Simulation summary

compound; space group; system; functional; electrical resistivity at 300 K [μΩ cm]; experimental value
Al1 Mo4 Ru3; P4/mmm, no. 123; -; PBEsol; 26.0; -
Ir7Rh2; P-31m; -; PBEsol; 6.4; -
delta-HfN; -; -; r2SCAN; 15.5; resistivity 33 μΩ cm (295 K, handbook value)
NiAs-type TiAs; -; at p = 6 GPa; PBEsol; 35.9; -